Computed values

When NiAu in R-3m, no. 166 (-1% biaxial strain in the (0001) plane) is calculated with GGA-PBE, the atomic volume is 14.5 Å^3/atom. We ran Stillinger-Weber (force field) on Hg₃Zn₃SeTe₅ in P3m1, no. 156 and found that its atomic volume is 29.8 Å^3/atom. When GaSb in I-4m2, no. 119 is calculated with DFT-LDA, the atomic volume is 22.2 Å^3/atom. When GeSi₅ in Imm2, no. 44 (at 2 GPa) is calculated with PET-MAD-S 1.6 (machine-learned potential), the atomic volume is 20.1 Å^3/atom. When Li₂TaSbO₆ in R-3, no. 148 is calculated with GGA-PBE, the atomic volume is 10.8 Å^3/atom. We ran r2SCAN+D3(BJ) on CdCl₂ in R-3m, no. 166 and found that its atomic volume is 24.7 Å^3/atom. As measured, it has a volume of 24.94 Å³/atom (diffraction). When Na₂Pd₃Se₄ in Fddd, no. 70 is calculated with PET-OMAD-S (machine-learned potential), the atomic volume is 22.1 Å^3/atom. When InSn in Cmme, no. 67 (-1.5% biaxial strain in the (100) plane) is calculated with PET-MAD-S 1.6 (machine-learned potential), the atomic volume is 26.5 Å^3/atom.